DFT results

orthorhombic titanium iron boride (Ti₃FeB₅) (#63) | r2SCAN (remark: the magnetic order is undecided) | largest site-resolved magnetic moment 2.63 μ_B | saturation magnetization 0.00 T | magnitude of the spin polarisation P at the Fermi energy 0.0 % | E(lowest non-FM order) − E(FM) -1 meV per magnetic atom
KNa2Mn3As3 (P4/nmm) | r2SCAN | cell volume per atom 22 A^3/atom
rhombohedral calcium ruthenium silicide (Ca₅Ru₉Si₄) (#166) | r2SCAN | largest site-resolved magnetic moment 0.91 μ_B | saturation magnetization 0.10 T | magnitude of the spin polarisation P at the Fermi energy 2 % | E(lowest non-FM order) − E(FM) -7 meV per magnetic atom
EuPt4Ag (F-43m) | r2SCAN | K0 165 GPa
orthorhombic scandium rhodium iridium boride (Sc₂Rh₃Ir₃B) (#42), non-spin-polarized | r2SCAN | ΔHf -0.8 eV per atom
orthorhombic CaSnO₃ | PBE | cell volume per atom 13 A^3/atom [experiment: volume = 12.42 Å³/atom (diffraction)]
orthorhombic La-Y-Os-Cd compound La₄Y₂OsCd₂ (#71) | r2SCAN | cell volume per atom 31 A^3/atom
monoclinic sodium lanthanum oxide (NaLaO₂) (#15) | HSE06 | calculated direct band gap 5.18 eV
RbMgAs (P-6m2) | HSE06 | calculated band gap Eg 1.1 eV
monoclinic FeNbO₄ (#13) | r²SCAN+rVV10 | theoretical density 5.46 g/cm^3 | energy of cohesion 6.29 eV per atom
triclinic lithium chromium technetium oxide (Li₄Cr₂TcO₇) (#1) | r²SCAN+rVV10 | stabilization energy of the lowest collinear or noncollinear state relative to the ferromagnet 119 meV per magnetic atom
monoclinic cesium iron chloride (Cs₃Fe₂Cl₉) (#12) | r²SCAN+U+rVV10 | cell volume per atom 28 A^3/atom [experiment: Cs3Fe2Cl9 (P63/mmc): volume = 28.79 Å³/atom (diffraction)]
monoclinic Ac₂TeI₄ (#12) | r2SCAN | cell volume per atom 42 A^3/atom
monoclinic bismuth osmium selenide (BiOsSe) (#14) | r²SCAN+rVV10 | cell volume per atom 21 A^3/atom
Sr2GdBiO6 (P21/c) | r2SCAN | ΔHf -2.6 eV per atom
orthorhombic La₂O₂(CO₃) (#40) | r2SCAN | cell volume per atom 14 A^3/atom
CsNa2I3 (Immm) | r²SCAN+rVV10 | magnetic moment per atom 0.0 μ_B/atom
rhombohedral lithium nickel ruthenium oxide (Li₃Ni₄RuO₈) (#166) | r2SCAN | ΔHf -1.4 eV per atom
tetragonal magnesium aluminum selenide (MgAl₂Se₄) (#82) | PBE | cell volume per atom 26 A^3/atom
orthorhombic potassium magnesium silicide (K₂MgSi) (#63) | r2SCAN | ΔHf 0.0 eV per atom
orthorhombic sodium neptunium oxide (Na₃NpO₄) (#69) | r2SCAN | cell volume per atom 13 A^3/atom [experiment: volume = 13.41 Å³/atom (298 K, diffraction)]
trigonal lithium manganese scandium sulfide (Li₆Mn₃Sc₅S₁₄) (#156) | a learned potential, which relaxed it where DFT didn't | MLIP-optimized volume 18.57 A^3/atom | formation energy ΔEf predicted by a machine-learned interatomic potential (MLIP) for its own relaxed structure -1.721 eV per atom | MLIP hull distance at the MLIP-optimized geometry 66 meV atom⁻¹
rhombohedral MnPTe₃ (#148) | PBE with spin-orbit coupling in second variation | magnetocrystalline anisotropy energy density K calculated with PBE -2.94 MJ/m³ | MAE per magnetic atom (PBE) -2.656 meV | GGA-PBE orbital moment μL of the atom with the largest local moment 0.046 μ_B
VMnOs2 (Fm-3m) | r2SCAN | theoretical density 14.88 g/cm^3 | energy of cohesion 6.27 eV per atom | electronic density of states at the Fermi level N(EF) 0.477 per eV per atom